Simulation summary

1. Y2ZnGa3Al4 (P-4m2): r2SCAN+SOC density of states N(E) averaged over approximately EF ± 0.2 eV 0.391 states/eV per atom
2. tetragonal calcium tungstate, +3.38% shear deformation between [110] and [001]: HISS (remark: without LO-TO splitting) highest optical phonon frequency at Γ 979 cm-1; vs measured: unstrained CaWO4 (scheelite, I41/a): highest zone-centre phonon = 912 cm⁻¹ (quoted from earlier observation)